First-principles data

PdNbGe (P-62m) / optB88-vdW / calculated E_gap: 0.00 eV
δ-WC, +3% biaxial strain in the (11-20) plane / PET-MAD-S 1.6 (machine-learned potential) / strain energy: 42.88 meV atom⁻¹ / average of the two in-plane principal stresses (tension taken as positive): 21.42 GPa
RbBr2 (C2/m) / PET-MAD-S 1.6 (machine-learned potential) / average volume per atom: 40.3 Å³ per atom
SnPd5 (C2) / PET-OMAD-S (machine-learned potential) / bulk modulus B: 194 GPa
NSe2O (P-1), at 2 GPa / rVV10 (remark: without LO-TO splitting) / highest phonon wavenumber at q = 0 (without LO–TO splitting): 763 1/cm
In2Sc2BN5 (R3m) / HSE / average volume per atom: 10.6 Å³ per atom
RbC2N2Br (C2/m), -0.75% biaxial strain in the (001) plane / evGW@r2SCAN / calculated E_gap: 9.30 eV
HfZnN2 (I-42d), +2.4% biaxial strain in the (001) plane / LDA / calculated smallest direct gap: 2.684 eV
Sr4AsSbBr2 (P2/m) / PET-OMat-S (machine-learned potential) / lowest ω_opt(Γ) (< 0 if imaginary): 35.90 1/cm
RbScO2 (P4/nmm), at 3 GPa / HSE (remark: doubtful: it includes the strain energy of another functional's geometry) / enthalpy relative to the P63/mmc phase: 50.86 meV atom⁻¹
InNiRhY (Imm2) / HSE (remark: doubtful: it relaxed to a cell whose proportions differ from the given one's by over 8%) / calculated E_gap: 0.00 eV
In3Ni3Rh3Sc2Y (Imm2) / r²SCAN / calculated E_gap: 0.00 eV
GaAuTe2 (P1) / r2SCAN+D3(BJ) / lowest ω_opt(Γ) (< 0 if imaginary): 27.41 1/cm
MgGeN2 (P3m1) / HSE / calculated E_gap: 1.47 eV [measured: MgGeN2 (Pna21): band gap 4.28 eV (film, optical transmittance)]
MoReS3Te (P3m1) / rVV10 (remark: without LO-TO splitting) / highest phonon wavenumber at q = 0 (without LO–TO splitting): 429 1/cm
ordered Na0.5Li0.5SnBr3 (R3) / GGA-PBEsol / average volume per atom: 30.3 Å³ per atom
Zr2S (P-3m1) / GGA-PBEsol (remark: doubtful: two programs disagree under PBEsol) / average volume per atom: 19.7 Å³ per atom
LiO2Cl (Cmcm) / GGA-PBEsol / VRH shear modulus G: 13.35 GPa / E_VRH: 33.95 GPa / Poisson's ratio from the Hill-averaged bulk and shear moduli: 0.271 / longitudinal wave velocity of the polycrystalline aggregate: 4.405 km/s / isotropic aggregate VS: 2.468 km/s
stannite ZnAg2GeS4 / LDA / enthalpy of formation: -0.43 eV/atom [measured: ZnAg2GeS4 (phase not stated): formation enthalpy -449.2 kJ/mol (298.15 K, from equilibrium with GeS, GeS2 and ZnS, extrapolated from about 500 K, EMF of galvanic cells)]
BaCu2S2 (P-3m1) / mBEEF / calculated smallest direct gap: 1.492 eV [measured: BaCu2S2 (α, Pnma): band gap 2.3 eV]
ScGeSe3 (Cmc2_1), -0.5% biaxial strain in the (010) plane / LDA / average DOS within approximately ±0.2 eV of the Fermi level: 0.285 states/eV per atom
SnCd2S2Se (P3m1), on the lattice of Pb2SnS2Se / HSE (remark: doubtful: a control may not isolate what it is meant to, or may not be quite as described) / calculated E_gap: 0.86 eV
ordered CaTe0.25Se0.75 (R-3m), on the lattice of Sr4TeSe3 / GGA-PBEsol (remark: without LO-TO splitting) / highest phonon wavenumber at q = 0 (without LO–TO splitting): 210 1/cm
HfZr3CN3 (Amm2) / LDA (remark: doubtful: it includes the strain energy of another functional's geometry) / enthalpy of formation: -1.90 eV/atom